[DFT-HSE06] MoPO5 (C2/c, monoclinic), at 4 GPa: largest on-site spin moment = 0.875 μB
[SCAN0] Pb3P2Se6 (P-3), +2% uniaxial strain along [1-100], other dimensions held: calculated direct band gap = 2.648 eV
[GFN1-xTB (tight binding)] wurtzite InN (P6_3mc, hexagonal), biaxially strained by +2.25% in the (0001) plane, cell otherwise fixed (remark: without LO-TO splitting): highest phonon wavenumber at q = 0 (without LO–TO splitting) = 411 cm-1; vs measured: InN (F-43m): highest zone-centre phonon = 457 cm⁻¹ (film, Raman scattering)
[DFT (LDA)] TlFeCl6 (R-3, rhombohedral) (remark: doubtful: it includes the strain energy of another functional's geometry): formation enthalpy = -0.8 eV atom⁻¹
[DFT-PBEsol] Hf2Ru3N5 (I4/mmm, tetragonal): atomic volume = 10 Å³ per atom
[r²SCAN+D3(BJ)] TiS3 (P2_1/m, monoclinic), [100]–[010] shear strain: +5.4%: E_strain = 5.988 meV/atom, σ_shear = 1.953 GPa
[SevenNet-l3i5 (machine-learned potential)] ordered Hf0.5Ti0.5Br3 (Fm-3m, cubic) (remark: not the ground state): longitudinal wave velocity of the polycrystalline aggregate = 3.811 km s⁻¹, S-wave velocity of the polycrystalline material = 2.069 km s⁻¹, Debye temperature from elastic constants = 207.7 K
[DFT-r2SCAN] BaNiGe3 (I4mm, tetragonal): DOS within ~0.2 eV of EF = 0.359 states/eV per atom
[DFT-PBEsol] YIrAl (P-62m, hexagonal), with the lattice vectors of UIrAl: DOS within ~0.2 eV of EF = 0.750 states/eV per atom
[SevenNet-l3i5 (machine-learned potential)] La2TiZnTa2O2 (P-4m2, tetragonal) (remark: doubtful: the cell is unstable against strain in DFT): elastic stiffness coefficient c11 = 27.80 GPa, elastic stiffness coefficient c12 = 41.19 GPa, elastic stiffness coefficient c13 = 19.85 GPa, elastic stiffness coefficient c33 = 90.07 GPa, elastic stiffness coefficient c44 = 23.27 GPa
[DFT-r2SCAN] La2TiZnAs2O2 (P-4m2), +0.75% uniaxial strain along [100]: calculated E_gap = 0.0 eV
[DFT-r2SCAN] CdPbAs2 (Ama2, orthorhombic), with the lattice vectors of CdSnAs2: calculated E_gap = 0.0 eV
[DD-RSH-CAM] C10H10Cl2HgN6O2 (P-1, triclinic), at 1.5 GPa: calculated E_gap = 5.1 eV
[DFT (LDA)] MnCuCo4Sn2 (P4/mmm, tetragonal): magnetization M = 0.6 μB/atom
[DFT (LDA)] TiSHCl (R3m), +1.6% biaxial strain in the (0001) plane: atomic volume = 14 Å³ per atom
[DFT-r2SCAN] CaTiPb2O6 (P4mm, tetragonal), biaxial ε∥ = +1.5%, (001) plane: CBM effective mass = 0.33 m₀
[DFT-HSE06] ordered SnSe0.5Te0.5 (Cm, monoclinic), with the lattice vectors of Pb2SeTe: calculated E_gap = 0.9 eV
[DFT-r2SCAN] Cs2AgCuBr6 (I4/mmm), +2% biaxial strain in the (001) plane: atomic volume = 33 Å³ per atom
[DFT-HSE06] VHf3S4Te4 (P3m1, trigonal): magnetization M = 0.1 μB/atom
[DFT-HSE06] VAu2 (Cmcm), -1.5% biaxial strain in the (001) plane, other dimensions held (remark: doubtful: the cells may differ in a second way, such as a distortion that only some of them made, so their differences needn't come from the stated change): DOS within ~0.4 eV of EF = 0.302 states/eV per atom
[HSEsol] ScMnCl5 (C2/c), spins up-down-up-down (remark: doubtful: the step to a band edge, which was taken from another method's bands, may not hold here): calculated E_gap = 4.4 eV
[MACE-MPA-0 (machine-learned potential)] Zn3PrBi2 (P-3m1): formation enthalpy = -0.2 eV atom⁻¹
[DSH] BaNiO3 (P63mc), +1.5% biaxial strain in the (0001) plane: calculated direct band gap = 4.072 eV
[DFT-HSE06] Sr3Al3Si2SbO14 (P321, trigonal) (remark: doubtful): mh* (harmonic average over directions) = 5.303 m₀